CoPtNi2 (Pmmm)
functional: EAM (force field)
remark: without LO-TO splitting
highest zone-center phonon frequency: 294 cm⁻¹

Sb2S3 (R-3m)
functional: PBE+D3(BJ)
remark: without LO-TO splitting
highest zone-center phonon frequency: 288 cm⁻¹

BaAlSiH (P3m1), (10-10) plane strained biaxially by +3%
functional: DFT (PBEsol)
remark: without LO-TO splitting
highest zone-center phonon frequency: 1213 cm⁻¹

cubic HfO2 (Fm-3m)
functional: DFT (PBE)
remark: without LO-TO splitting
highest zone-center phonon frequency: 572 cm⁻¹
lab value: HfO2 (P21/c): highest zone-centre phonon 773 cm⁻¹ (Raman scattering)

Pb2TiSnO6 (Pmm2)
functional: DFT (PBE)
remark: without LO-TO splitting
highest zone-center phonon frequency: 702 cm⁻¹

Sc3InGaN5 (R3m)
functional: SevenNet-0 (machine-learned potential)
remark: without LO-TO splitting
highest zone-center phonon frequency: 618 cm⁻¹

β-Pd3Mg (Pm-3m)
functional: DFT (r2SCAN)
remark: without LO-TO splitting
highest zone-center phonon frequency: 253 cm⁻¹

AuCu3-type ScGa3
functional: DFT (PBE)
remark: without LO-TO splitting
highest zone-center phonon frequency: 239 cm⁻¹

Sr2ZnN2 (I4/mmm), (001) plane strained biaxially by +2%
functional: PET-MAD-S 1.6 (machine-learned potential)
remark: without LO-TO splitting
highest zone-center phonon frequency: 684 cm⁻¹

B1 InN, (001) plane strained biaxially by +2.4%
functional: MACE-MPA-0 (machine-learned potential)
remark: without LO-TO splitting
highest zone-center phonon frequency: 293 cm⁻¹
lab value: InN (F-43m): highest zone-centre phonon 457 cm⁻¹ (film, Raman scattering)

Ir2NiCoAl8 (C222)
functional: MACE-MPA-0 (machine-learned potential)
remark: without LO-TO splitting
highest zone-center phonon frequency: 357 cm⁻¹

TiZrS4 (P3m1)
functional: PET-MAD-S 1.6+D3(BJ) (machine-learned potential)
remark: without LO-TO splitting
highest zone-center phonon frequency: 382 cm⁻¹

CdHgS2 (P3m1), +1.5% biaxial strain in the (0001) plane
functional: DFT-LDA
remark: without LO-TO splitting
highest zone-center phonon frequency: 303 cm⁻¹

HfZrVN3 (P3m1)
functional: SevenNet-0 (machine-learned potential)
remark: without LO-TO splitting
highest zone-center phonon frequency: 542 cm⁻¹

La2PbSnO6 (R-3)
functional: DFT (PBEsol)
remark: without LO-TO splitting
highest zone-center phonon frequency: 589 cm⁻¹

w-BN, (10-10) plane strained biaxially by -0.8%
functional: DFT (PBEsol)
remark: without LO-TO splitting
highest zone-center phonon frequency: 1128 cm⁻¹
lab value: unstrained BN (hexagonal layered (h-BN), P63/mmc): highest zone-centre phonon 1365 cm⁻¹ (powder, Raman spectroscopy)

GaS, sheet
functional: DFT (r2SCAN)
remark: without LO-TO splitting
highest zone-center phonon frequency: 374 cm⁻¹

hexagonal Na3Bi (P6_3/mmc)
functional: optB88-vdW
remark: without LO-TO splitting
highest zone-center phonon frequency: 183 cm⁻¹

TaSe2, sheet
functional: vdW-DF2
remark: without LO-TO splitting
highest zone-center phonon frequency: 230 cm⁻¹

Sc2GaAl2Sb5 (Imm2)
functional: SevenNet-0 (machine-learned potential)
remark: without LO-TO splitting
highest zone-center phonon frequency: 279 cm⁻¹

NaO4I (I4_1/a), +2.4% [110] uniaxial strain, lateral dimensions fixed
functional: DFT-LDA
remark: without LO-TO splitting
highest zone-center phonon frequency: 823 cm⁻¹
lab value: unstrained NaO4I (I41/a): highest zone-centre phonon 847.3 cm⁻¹ (powder, 293 K, Raman)

zinc-blende GaP, (001) plane strained biaxially by +2.4%
functional: r²SCAN+D3(BJ)
remark: without LO-TO splitting
highest zone-center phonon frequency: 362 cm⁻¹
lab value: unstrained GaP (F-43m): highest zone-centre phonon 366 cm⁻¹ (300 K, infrared reflectivity)

Sn2HfZrO6 (R3m)
functional: SevenNet-0 (machine-learned potential)
remark: without LO-TO splitting
highest zone-center phonon frequency: 727 cm⁻¹

CaCl2 (Fm-3m)
functional: DFT (PBEsol)
remark: without LO-TO splitting
highest zone-center phonon frequency: 194 cm⁻¹

MoPdSi (F-43m)
functional: PET-OMat-S (machine-learned potential)
remark: without LO-TO splitting
highest zone-center phonon frequency: 224 cm⁻¹

cubic CdTe (F-43m), (111) plane strained biaxially by +3%
functional: bond-order (force field)
remark: without LO-TO splitting
highest zone-center phonon frequency: 177 cm⁻¹
lab value: unstrained CdTe (F-43m): highest zone-centre phonon 141 cm⁻¹ (Raman scattering)

MoO3-II
functional: rVV10
remark: without LO-TO splitting
highest zone-center phonon frequency: 995 cm⁻¹
lab value: MoO3 (orthorhombic alpha, Pnma): highest zone-centre phonon 996 cm⁻¹ (300 K, micro-Raman)

Ti3Ir3GeSi2 (P-62m)
functional: PET-OMat-S (machine-learned potential)
remark: without LO-TO splitting
highest zone-center phonon frequency: 425 cm⁻¹

ScAlN2 (R-3m)
functional: SevenNet-0+D3(BJ) (machine-learned potential)
remark: without LO-TO splitting
highest zone-center phonon frequency: 763 cm⁻¹

SnSiO4 (R-3m)
functional: rigid-ion Morse (force field)
remark: without LO-TO splitting
highest zone-center phonon frequency: 1047 cm⁻¹

Cd4SSe2Te (P3m1), +2% biaxial strain in the (0001) plane, other dimensions held
functional: DFT (PBEsol)
remark: without LO-TO splitting
highest zone-center phonon frequency: 258 cm⁻¹

MgI2 (R-3m), (0001) in-plane biaxial strain of +3%, no out-of-plane cell relaxation
functional: PET-OMat-S+D3(BJ) (machine-learned potential)
remark: without LO-TO splitting
highest zone-center phonon frequency: 249 cm⁻¹